Computed values

[HSEsol] Al2Ga3P3Sb2 in R3m, No. 160: computed direct gap Eg,dir = 0.343 eV
[r2SCAN meta-GGA] Pt7Sc in Fm-3m, No. 225: volume per atom = 16 A^3/atom
[r2SCAN meta-GGA] Ag2Pd3Zn in P4/mmm: bulk resistivity at room temperature = 3 μΩ-cm
[DFT (PBEsol)] Hg2Mg2Se3Te in P-4m2, +1.6% biaxial strain in the (100) plane (remark: doubtful: differences from other cells or methods may come from unequal k-meshes, smearings or other settings): lowest optical phonon frequency at Γ (imaginary shown as negative) = 18.39 cm⁻¹
[PET-OMat-S (machine-learned potential)] AlCuGe2O6 in R3, No. 146, at 8 GPa: lowest optical phonon frequency at Γ (imaginary shown as negative) = 122.1 cm⁻¹
[r²SCAN+D3(BJ)-ATM] BiSrO3 in R3, No. 146: volume per atom = 16 A^3/atom [measured: BiSrO3 (P21/c): volume 15.38 Å³/atom (diffraction)]
[DFT (PBEsol)] Lu2YMgO in P4/mmm, No. 123: heat of formation = -1.2 eV atom⁻¹
[r2SCAN meta-GGA] TaLaBa2O6 in R-3, No. 148, -3% biaxial strain in the (0001) plane: εzz (z normal to the (0001) plane) = 4.173 %